## orthorhombic Ba2MnGaO5 [No. 74]
r2SCAN+U results
calculated band gap: 0.0 eV

## BaVS3 [Cc]
r2SCAN results
calculated band gap: 0.7 eV

## cubic Tl3NbS4 [No. 217]
HSEsol results
calculated band gap: 3.0 eV
expt.: optical gap 2.5 eV (optical transmittance edge)

## trigonal Tl4MnS3 [No. 164]
r2SCAN results
calculated band gap: 0.6 eV

## Cs2MnCrCl6 [I4/mmm]
r2SCAN+U+rVV10 results
calculated band gap: 1.3 eV

## SrLaNiO4 [I4mm]
r2SCAN+rVV10 results
calculated band gap: 0.0 eV

## Tl2Ca(CO3)2 [R-3m]
optB86b-vdW results
calculated band gap: 3.5 eV

## tetragonal RbZn4SbAs2 [No. 123]
r2SCAN results
calculated band gap: 0.0 eV

## orthorhombic CaBiF7 [No. 74]
HSE06 results
calculated band gap: 4.2 eV

## trigonal BaSr2Cl6 [No. 164]
DD-r2SCANH with spin-orbit coupling results
calculated band gap: 8.4 eV

## hexagonal NaCa2Al3Si3 [No. 189]
r2SCAN results
calculated band gap: 0.0 eV

## MnPb8O [Pmmn]
r2SCAN results
calculated band gap: 0.0 eV

## KZn4Sb3O12 [R3]
PBE results
calculated band gap: 1.6 eV

## alpha-magnesium bismuthide
HSEsol results
calculated band gap: 0.2 eV
expt.: Mg3Bi2 (amorphous): optical gap 0.26 eV (film, 85 K, as deposited, unannealed, optical absorption)

## rhombohedral cesium tin fluoride (CsSnF3) [No. 160]
GW (G0W0 from r2SCAN) results
calculated band gap: 5.9 eV

## tetragonal ZrNb5B4 [No. 83], nonmagnetic calculation
PBE results
calculated band gap: 0.0 eV

## trigonal Mg2BiI [No. 164]
HSE06 results
calculated band gap: 1.2 eV

## orthorhombic RbSbTeO6 [No. 74]
HSE06 results
calculated band gap: 2.8 eV

## monoclinic Rb2Ag2SnTe4 [No. 13]
HSE06 results
calculated band gap: 1.4 eV

## triclinic CsHPO3 [No. 2]
HSE06 results
calculated band gap: 6.3 eV

## monoclinic LiBe2(BO3)F2 [No. 5]
HSE06 results
calculated band gap: 8.7 eV

## rhombohedral YAc2GaO6 [No. 148]
HSE06 results
calculated band gap: 5.9 eV

## SiS2 [Pna21]
HSE06+D3 results
calculated band gap: 4.1 eV

## orthorhombic copper zinc silicon sulfide
PBE results
calculated band gap: 1.2 eV
expt.: band gap 3.04 eV (orthorhombic, wurtzite-derived)

## orthorhombic cobalt dioxide (CoO2) [No. 58], nonmagnetic calculation
r2SCAN results
calculated band gap: 0.0 eV

## CuPt-ordered In0.5Ga0.5Sb
r2SCAN+rVV10 results
calculated band gap: 0.0 eV
expt.: In0.5Ga0.5Sb (alloy, F-43m): band gap 0.34 eV

## PbHfN2 [P4/nmm]
DD-r2SCANH with spin-orbit coupling results
calculated band gap: 1.2 eV

## tetragonal LiNdS2 [No. 123]
HSE06 results
remark: 4f levels left out
calculated band gap: 1.0 eV

## trigonal AgGaP2Se6 [No. 163]
HSE06 results
calculated band gap: 1.4 eV
expt.: AgGaP2Se6 (α, orthorhombic, Pbca): band gap 2.6 eV

## matlockite (lead chlorofluoride)
HSE06 results
calculated band gap: 4.5 eV
expt.: optical gap 4.59 eV (single crystal, transmission edge)

## NaCu3V4O12 [Im-3]
r2SCAN results
calculated band gap: 0.0 eV

## trigonal Mg2Al2Se5 [No. 164]
HSE06 with spin-orbit coupling results
calculated band gap: 2.0 eV